PET-OMat-S (machine-learned potential) predicts that a 2D form of HfSeTe (biaxially strained in plane by +2.4%) (remark: without LO-TO splitting) has a highest zone-center phonon of 190 cm⁻¹.
PET-MAD-S 1.6+D3(BJ) (machine-learned potential) predicts that WSSe [P3̄m1] (+2.4% [11̄00] uniaxial strain) (remark: without LO-TO splitting) has a highest zone-center phonon of 413 cm⁻¹. As measured, WSSe (Janus 2H-type monolayer, P3m1) has a highest zone-centre phonon of 423 cm⁻¹ (monolayer, 10 K, Raman).
MACE-MPA-0 (machine-learned potential) predicts that WSiGe [P3212] (-1.5% uniaxial strain along [0001]) (remark: without LO-TO splitting) has a highest zone-center phonon of 352 cm⁻¹.
MACE-MPA-0+D3(BJ) (machine-learned potential) gives MgGeN₂ (magnesium germanium nitride) [R3m] (-0.8% biaxial strain parallel to (0001)) (remark: without LO-TO splitting) a highest zone-center phonon of 811 cm⁻¹.
DFT (PBEsol) gives CuAlO₂ (cuprous aluminate) [R3̄m] (remark: without LO-TO splitting) a highest zone-center phonon of 610 cm⁻¹. As measured, it has a highest zone-centre phonon of 773 cm⁻¹ (delafossite 3R, powder, 300 K, Raman spectroscopy).
MACE-MPA-0 (machine-learned potential) predicts that Bi2CrO6 [I-42m] (remark: without LO-TO splitting) has a highest zone-center phonon of 886 cm⁻¹.
PET-OMAD-S (machine-learned potential) gives GeBi2Te4 [I-4m2] (remark: without LO-TO splitting) a highest zone-center phonon of 109 cm⁻¹. In the lab, GeBi2Te4 (R-3m) shows a highest zone-centre phonon of 159.8 cm⁻¹ (single crystal, 4 K, Raman scattering).
PET-OMat-S (machine-learned potential) predicts that PtNi₂PdGe₂Si₂ [Pm] (remark: without LO-TO splitting) has a highest zone-center phonon of 360 cm⁻¹.